| formula | space group | case | method | remark | result | measured |
|---|---|---|---|---|---|---|
| Zr2Mn3Ga | R-3m | at 5 GPa | SCAN | - | computed bandgap energy 0.00 eV | - |
| CoCu2AuIn2 | P-4m2 | - | GGA-PBEsol | - | volume 15.9 Å^3/atom | - |
| antiperovskite Sr$_{3}$GeO | Pnma | - | r²SCAN | - | orientationally averaged effective hole mass (harmonic average) 0.194 m_e | - |
| tetragonal CSe$_{2}$ | P4$_{2}$/mnm | - | GW (G0W0@r²SCAN) | - | computed bandgap energy 4.20 eV | - |
| monoclinic Fe$_{2}$Y$_{4}$In$_{3}$ | P2/m | - | MACE-MPA-0 (machine-learned potential) | - | bulk modulus B$_{0}$ 57 GPa | - |
| orthorhombic SnZnAs$_{2}$ | Pmm2 | - | LDA | doubtful: it includes the strain energy of another functional's geometry | energy per atom referenced to the I$\bar{4}$2d atomic arrangement 2.635 meV atom⁻¹ | - |
| 4H-Ge | - | +3% shear strain between [0001] and [11-20] | GFN1-xTB (tight binding) | - | E$_{strained}$ − E$_{unstrained}$ 1.901 meV atom⁻¹; σ$_{shear}$ 0.842 GPa | - |
| ilmenite-type TiNiO$_{3}$ | - | -2% uniaxial strain along [0001] | vdW-DF2 | - | magnetic moment per atom 0.40 μB per atom | unstrained TiNiO3 (R-3): saturation moment per atom = 0.446 μB (in a saturating field, 1.5 K, pulsed-field magnetisation) |
| TaRu5Si4 | P4/mmm | - | GGA-PBEsol | - | E$_{form}$ -0.65 eV per atom | - |
| monoclinic WBi$_{2}$O$_{6}$ | C2/m | - | DD-RSH-CAM | - | computed minimum direct energy gap 3.693 eV | - |
| monoclinic TiGeSi$_{2}$O$_{8}$ | Pm | - | LAK | - | CBM effective mass 1.18 m_e | - |
| tetragonal Co$_{3}$NbSi$_{5}$ | I$\bar{4}$m2 | - | HSE | - | volume 13.2 Å^3/atom | - |
| AlTi$_{2}$C MAX phase | - | - | MS-PBEl | - | near-Fermi-level density of states (DOS, window half-width ≈ 0.2 eV) 0.340 states/eV per atom | - |
| monoclinic Y$_{4}$SiO$_{8}$ | C2/m | - | SevenNet-l3i5 (machine-learned potential) | without LO-TO splitting | ω$_{max}$(Γ) 910 cm⁻¹ | - |
| cubic HfO$_{2}$ | Pa$\bar{3}$ | - | MVS | - | CBM effective mass 0.68 m_e | - |
| orthorhombic PbSnFe | Ima2 | - | mBEEF | - | computed bandgap energy 0.00 eV | - |
| tetragonal SnBaLi$_{2}$O$_{4}$ | I$\bar{4}$2m | - | GGA-PBEsol | - | computed bandgap energy 2.63 eV | - |
| monoclinic FeSi | P2$_{1}$/c | -0.8% uniaxial strain along [100] | GGA-PBEsol | - | magnetic moment per atom 0.37 μB per atom | unstrained FeSi (phase not stated): saturation moment per atom = 0.1 μB (5 K, disordered alloy, per Fe atom, magnetisation measurements) |
| cubic Ga$_{4}$V | Im$\bar{3}$m | - | GGA-PBEsol | - | computed bandgap energy 0.00 eV | - |
| rhombohedral AlB$_{6}$As$_{7}$ | R3 | - | r²SCAN | - | volume 14.9 Å^3/atom | - |
| C24H18N6 | P-1 | at 1 GPa | PET-OMAD-S+D3(BJ) (machine-learned potential) | - | volume 8.8 Å^3/atom | C24H18N6 (P-1) at ambient pressure: volume = 10.20 Å³/atom (298 K, diffraction) |
| Co2Pt7 | P-31m | - | GGA-PBEsol | - | E$_{form}$ -0.04 eV per atom | - |
| RuCl2F6 | R-3 | - | rev-vdW-DF2 | - | magnetic moment per atom 0.22 μB per atom | - |
| rhombohedral SbAlO$_{3}$ | R3m | - | DD-r²SCANH | - | computed bandgap energy 4.91 eV | - |
| cubic Sc$_{4}$C$_{3}$ | I$\bar{4}$3d | +0.5% biaxial strain in the (001) plane | PET-OMat-S+D3(BJ) (machine-learned potential) | - | volume 13.1 Å^3/atom | - |
| tetragonal PbZn$_{2}$Y$_{2}$ | P4/mbm | - | GGA-PBEsol | - | E$_{form}$ -0.45 eV per atom | - |
| SnPb2Si13 | P-42m | - | GGA-PBEsol | - | bulk modulus B$_{0}$ 76 GPa | - |
| trigonal MnSe$_{2}$ | P$\bar{3}$m1 | spins up-up-down | HSE | - | computed bandgap energy 0.00 eV | - |
| cubic Co$_{7}$Mn | Fm$\bar{3}$m | -1% biaxial strain in the (001) plane | MEAM (force field) | - | E$_{strained}$ − E$_{unstrained}$ 1.789 meV atom⁻¹; mean biaxial stress (tension positive) -2.618 GPa | - |
| rhombohedral In$_{2}$Ga$_{2}$BaO$_{7}$ | R32 | - | HSE06+BSE | - | E$_{b}$^exc of the direct-exciton ground state 0.752 eV | - |
| tetragonal Al$_{3}$Ga$_{2}$N$_{4}$P | I$\bar{4}$m2 | - | GGA-PBEsol | - | volume 12.2 Å^3/atom | - |
| orthorhombic Pd$_{4}$Hf$_{3}$Si$_{4}$ | Immm | - | MACE-MPA-0 (machine-learned potential) | without LO-TO splitting | ω$_{max}$(Γ) 394 cm⁻¹ | - |